First-principles data

| Crystal | Space group | Case | Method | Remark | Volume [Å³/atom] | measured |
|---|---|---|---|---|---|---|
| Th2NAsO | P3m1 | +1% biaxial strain in the (0001) plane | PET-MAD-S 1.6 (machine-learned potential) | - | 20.0 | - |
| HfNiCuIn | F-43m | - | PET-OMat-S (machine-learned potential) | - | 15.8 | - |
| FeC2N2SeS | Cm | - | r2SCAN+rVV10 | not the ground state | 17.3 | - |
| ScRuNiAl | F-43m | - | HSE06 | - | 14.1 | - |
| Au2As | Fm-3m | - | AM05 | - | 19.7 | - |
| RhCu2Al | F-43m | - | PBEsol | - | 12.5 | - |
| CaMgAu2 | P4/mmm | - | vdW-DF | - | 21.9 | - |
| PbCdSTe | P3m1 | - | vdW-DF3-opt2 | - | 33.8 | - |
| dhcp Pd | P63/mmc | - | r2SCAN | - | 15.0 | Pd (Fm-3m): volume = 14.71 Å³/atom (diffraction) |
| NbCuNi6 | Cmmm | - | BEEF-vdW | - | 12.0 | - |
| ordered MgS0.25Se0.75 | Pm-3m | -0.8% uniaxial strain along [110] | BLYP | - | 21.2 | - |
| CdZn2S3 | Cc | - | PBEsol | - | 20.9 | - |